Computed values

We ran r2SCAN+U on LiMoO2 [R-3m] and found that its density is 5.53 g/cm^3 and its decomposition energy ΔEd (compound minus competing phases) is -39 meV atom⁻¹. As measured, Be2SiO4 (phenacite, R-3) has a shear modulus of 98.9 GPa (single crystal, 298 K, isotropic average). We ran r2SCAN meta-GGA on Be2SiO4 [Cmmm] and found that its G is 94 GPa and its Young modulus is 245 GPa. We ran r2SCAN+rVV10 on AgI4Br5 [C2] and found that its net magnetic moment μ is 0.00 μB per atom. When CsAuTe [Pmma] is calculated with rev-vdW-DF2, the density is 6.43 g/cm^3 and the decomposition energy ΔEd (compound minus competing phases) is -61 meV atom⁻¹. When YMnO3 (hexagonal, P63cm) is measured, the density is 5.14 g/cm³ (single crystal). When orthorhombic YMnO3 [Pnma] is calculated with r2SCAN meta-GGA, the density is 5.64 g/cm^3, the decomposition energy ΔEd (compound minus competing phases) is -39 meV atom⁻¹ and the cohesion energy is 6.20 eV atom⁻¹. We ran r2SCAN meta-GGA on AlTi3N4 [Pm-3m] and found that its density is 5.08 g/cm^3, its decomposition energy ΔEd (compound minus competing phases) is 169 meV atom⁻¹, its cohesion energy is 6.30 eV atom⁻¹ and its total DOS at the Fermi energy is 0.37 per eV per atom. We ran DFT (PBE) on NdSmLu2O6 [P21/m] and found that its heat of formation is -3.41 eV atom⁻¹. We ran r2SCAN meta-GGA on CoSiSb [Pmn21] (no spin) and found that its density is 6.98 g/cm^3, its cohesion energy is 3.93 eV atom⁻¹ and its total DOS at the Fermi energy is 0.575 per eV per atom. When orthorhombic LaTaO4 is calculated with HSE06 hybrid DFT, the calculated Eg (direct) is 5.02 eV. When wolframite InNbO4 is calculated with HSE06 hybrid DFT, the net magnetic moment μ is 0.00 μB per atom. When BaCrHO2 [P4/mmm] is calculated with r2SCAN meta-GGA, the B0 is 134 GPa. When SnNb2Te4 [P21/c] is calculated with r2SCAN+rVV10, the mean atomic volume is 28.0 Å3/atom. When Yb3TlH [Pm-3m] is calculated with r2SCAN meta-GGA, the B0 is 42 GPa. We ran r2SCAN+U on Na2OsVO6 [C2/m] and found that its largest local moment is 0.68 Bohr magnetons, its magnetization is 0.00 T, its modulus of the electron spin polarization P(EF) is 0.0 % and its energy of the lowest non-ferromagnetic order relative to the ferromagnetic state is -93 meV per magnetic atom. When CrVO3(OH) [Pm] is calculated with r2SCAN+U+rVV10, the heat of formation is -2.14 eV atom⁻¹. When ThCoSi [I41md] is calculated with r2SCAN meta-GGA, the density is 9.16 g/cm^3, the decomposition energy ΔEd (compound minus competing phases) is 58 meV atom⁻¹, the cohesion energy is 5.73 eV atom⁻¹ and the total DOS at the Fermi energy is 0.68 per eV per atom. When Li5Cu9Al2Si4 [P-4m2] is calculated with r2SCAN meta-GGA, the density is 5.35 g/cm^3, the decomposition energy ΔEd (compound minus competing phases) is 18 meV atom⁻¹, the cohesion energy is 3.66 eV atom⁻¹ and the total DOS at the Fermi energy is 0.19 per eV per atom. When Na2TcI6 [P-31m] is calculated with r2SCAN+rVV10, the calculated Eg (direct) is 1.12 eV. When NaBiCu2O4 [P4/nmm] is calculated with a study of an altermagnet's splitting in HSE06 (with r2SCAN's k-mesh correction), the HSE06 mean altermagnetic band splitting is 0.064 eV. We ran AFQMC on cohesion (with the RPA's size correction) on antifluorite Mg2C and found that its atomisation energy per atom calculated with AFQMC is 3.41 eV atom⁻¹ and its fraction of the cohesive energy due to electron correlation is 40 %. When NiCu2 [I4/mmm] is calculated with r2SCAN meta-GGA, the heat of formation is 0.04 eV atom⁻¹. When delafossite LaCuO2 [R-3m] is calculated with r2SCAN meta-GGA, the heat of formation is -2.50 eV atom⁻¹. When LuSb3F12 [Cm] is calculated with r2SCAN+D3, the density is 5.50 g/cm^3 and the decomposition energy ΔEd (compound minus competing phases) is 54 meV atom⁻¹. Experimentally, Pb2FeTaO6 (alloy, R3m) has an ordered moment of 3.08 μB (for Fe, 10 K, neutron powder diffraction). When Pb2FeTaO6 [Amm2] is calculated with r2SCAN+U, the largest local moment is 3.88 Bohr magnetons, the magnetization is 0.00 T and the energy of the lowest non-ferromagnetic order relative to the ferromagnetic state is -251 meV per magnetic atom. When Hf2TiO6 [P21/c] (without spin polarization) is calculated with HSE06 hybrid DFT, the mean atomic volume is 11.2 Å3/atom. Experiment gives UPd2Ga3 (BaB2Pt3 type, P63/mmc) an ordered moment of 0.5 μB (for U, neutron diffraction). We ran r2SCAN meta-GGA on UPd2Ga3 [P6/mmm] (remark: the magnetic order is undecided) and found that its largest local moment is 2.46 Bohr magnetons, its magnetization is 0.00 T and its modulus of the electron spin polarization P(EF) is 0.0 %. We ran r2SCAN meta-GGA on Li3Zn2SbO6 [C2/m] and found that its mean atomic volume is 9.6 Å3/atom. When GdNbPt6 [Fm-3m] is calculated with r2SCAN meta-GGA (remark: the magnetic order is undecided), the net magnetic moment μ is 0.87 μB per atom. We ran r2SCAN+U on CoRuF6 [R-3] and found that its volume increase of the Li-filled structure relative to the unfilled host is 5.2 %, its average lithium insertion voltage is 3.51 V, its average Li binding energy at interstitial sites is 3.51 eV atom⁻¹, its inserted Li per f.u. is 1 and its decomposition energy after filling with lithium (negative if stable) is 68 meV atom⁻¹. When chalcopyrite LiInTe2 [I-42d] is calculated with r2SCAN+rVV10, the mean atomic volume is 32.7 Å3/atom. We ran r2SCAN+U on Ca2MnGeO6 [P21/c] and found that its net magnetic moment μ is 0.30 μB per atom. When Ca3Rh4Ge4 [I-43m] is calculated with r2SCAN meta-GGA, the mean atomic volume is 19.7 Å3/atom.